Hf2TiNbAl2 (space group P-4m2) | r2SCAN (remark: the magnetic order is undecided) | maximum on-site magnetic moment: 0.38 μ_B | μ_0M_s: 0.00 T | magnitude of the spin polarization at the Fermi level: 0.00 % | energy change from FM to the most stable non-FM ordering: -4 meV per magnetic atom
diiron trioxide (space group P-6m2) | HSE06 | average volume per atom: 16.3 Å^3/atom; vs lab value: Fe2O3 (R-3c): volume 10.09 Å³/atom (diffraction)
Mn3TiZrSi (space group P6_3mc), (0001)-oriented surface | r2SCAN | surface energy γ: 2.30 J/m^2
MnInO(AsO4) (space group Pnnm) | r²SCAN+U+rVV10 | magnetization M: 0.00 μB per atom
ZnCs2OF2 (space group Cmcm) | r2SCAN | average volume per atom: 23.5 Å^3/atom
Sr2Bi3RuO12 (space group C2/m) | r2SCAN | modulus of rigidity: 38 GPa | Young's modulus: 100 GPa
CaMnAl2O6 (space group P21/c) | r²SCAN+U | maximum on-site magnetic moment: 2.60 μ_B | energy change from FM to the most stable non-FM ordering: -5 meV per magnetic atom
In2Ge2Te5 (space group P312) | r²SCAN+rVV10 | heat of formation: -0.20 eV per atom
Cu6Mn5Ti13O4 (space group R-3m) | r2SCAN | calculated energy band gap: 0.00 eV
AlFeCr (space group P4/nmm), double counting: fixed, kelvin: 600 | PBEsol+DMFT at 600 K with a fixed double counting, paramagnetic | energy gap from paramagnetic DMFT: 0.0 eV | m*/m_DFT from DMFT: 2.60 | γ per formula unit (DMFT): 36.6 mJ/(mol K²) | long-time local moment from DMFT: 1.30 μ_B | DMFT instantaneous local magnetic moment: 2.12 μ_B
Cu2AgAsS4 (space group I-4) | HSE06 | calculated energy band gap: 0.87 eV
TiGeMoS4 (space group P-1) | r²SCAN+rVV10 | calculated minimum direct band gap: 0.29 eV
Sc2Pd3PtGa2 (space group Pmc21) | r2SCAN | heat of formation: -0.94 eV per atom
anatase iridium(IV) oxide (space group I4_1/amd) | r2SCAN | magnetization M: 0.06 μB per atom
AgSbTe (space group Pnma), (201)-oriented surface | r²SCAN+rVV10 (remark: perhaps lowered by a distortion) | surface energy γ: 0.35 J/m^2
MnTiGe (space group P-62m) | r2SCAN | average volume per atom: 15.2 Å^3/atom
SnNi2PbO6 (space group R3) | r²SCAN+U | heat of formation: -1.40 eV per atom
CoCuB2O5 (space group P2_1/c) | r²SCAN+U | average volume per atom: 9.9 Å^3/atom
Cu4YSrBaO8 (space group Amm2) | r2SCAN | magnetization M: 0.00 μB per atom
GaCu5O4 (space group P-3m1) | PET-MAD, harmonic, on a structure that the potential relaxed and DFT didn't | MLIP-predicted lowest ω_opt(Γ) (< 0 if imaginary): 16 1/cm | highest Γ-point phonon frequency without LO-TO splitting (machine-learning potential): 749 1/cm | lowest phonon frequency at cell-doubling wavevectors from a machine-learning potential (negative if imaginary): 7 1/cm | frequency of the most unstable phonon mode with a machine-learned interatomic potential (negative, or 0 if all modes are stable): 0 1/cm | upper limit of the phonon spectrum predicted by an ML potential: 749 1/cm | mean phonon frequency ⟨ω⟩ (MLIP): 299 1/cm
ZnHgTe2 (space group P-4m2) | HSE06 | calculated minimum direct band gap: 0.90 eV | calculated SOC-corrected band gap: 0.60 eV
Sn2Al3Nb15 (space group R-3), (10-17)-oriented surface | r2SCAN | surface energy γ: 2.22 J/m^2
PtSi3 (space group P-3m1) | r2SCAN | heat of formation: -0.33 eV per atom
MoInAuS4 (space group P2_1) | r²SCAN+rVV10 | crystal density: 5.97 g/cm³ | ΔE vs. competing phases: 67 meV atom⁻¹ | crystal binding energy relative to isolated atoms: 4.19 eV per atom
MoSiO5 (space group P4/n) | r²SCAN+rVV10 | crystal density: 4.11 g/cm³ | ΔE vs. competing phases: 30 meV atom⁻¹ | crystal binding energy relative to isolated atoms: 6.06 eV per atom
trigonal tellurium | HSE06 | calculated energy band gap: 0.60 eV; vs lab value: band gap 0.33 eV
CuK3Sb2 (space group P2_1/c) | HSE06 | calculated energy band gap: 1.20 eV
MnTiTe2 (space group P21/c) | HSE06+D3 | average volume per atom: 24.5 Å^3/atom
Al3B (space group P-3) | r2SCAN | heat of formation: 0.11 eV per atom
Cs2SrHgBi2 (space group Pmc21) | r2SCAN | modulus of rigidity: 7 GPa | Young's modulus: 18 GPa
V3Si2O7 (space group C2/m) | r²SCAN+U | heat of formation: -2.44 eV per atom
Nb2TiO5 (space group P6_3/mmc) | r²SCAN+U | crystal density: 5.48 g/cm³ | ΔE vs. competing phases: 312 meV atom⁻¹ | electronic DOS g(EF): 0.25 per eV per atom